DFT results

Formula & Symmetry & System & Functional & Remark & Result & expt. \\
\hline
LiLuF$_4$ & #60 & - & r2SCAN & - & volume 17.2 Å³ per atom & - \\
KNaCu$_6$S$_4$ & #164 & - & r²SCAN+rVV10 & - & formation energy -0.51 eV per atom & - \\
V$_3$BeN & #63 & - & r2SCAN & - & bulk modulus 230 GPa & - \\
TlSb$_3$S$_5$ & #14 & - & r²SCAN+rVV10 & without LO-TO splitting & highest zone-center phonon 339 cm⁻¹ & - \\
lenaite (AgFeS$_2$) & - & - & HSE06 & - & calculated least direct gap 2.12 eV; calculated band gap with spin-orbit coupling 1.87 eV & AgFeS2 (I-42d): band gap 0.88 eV (nanostructure, optical measurements on nanowire ensembles) \\
Ba$_2$CaAl$_2$O$_6$ & #166 & temperature: 600 & r2SCAN & - & lattice thermal conductivity in its best direction at 600 K by the Boltzmann equation in r2SCAN 1.30 W/(m K); mean lattice thermal conductivity with one isotope of each element at 600 K by the Boltzmann equation in r2SCAN 1.23 W/(m K); share of the heat-carrying phonons' scattering that is by four-phonon collisions at 600 K by the Boltzmann equation in r2SCAN 20.0 %; free path beyond which half of the heat is carried at 600 K by the Boltzmann equation in r2SCAN 12.3 nm; lattice thermal conductivity along a at 600 K by the Boltzmann equation in r2SCAN 1.30 W/(m K); lattice thermal conductivity along b at 600 K by the Boltzmann equation in r2SCAN 1.30 W/(m K) & - \\
Sc$_2$Cu$_3$Al$_5$ & #36 & - & PBEsol & - & shear modulus 57 GPa; Young's modulus 145 GPa & - \\
Sc$_2$SiSe & #141 & - & r²SCAN+rVV10 & - & formation energy -1.34 eV per atom & - \\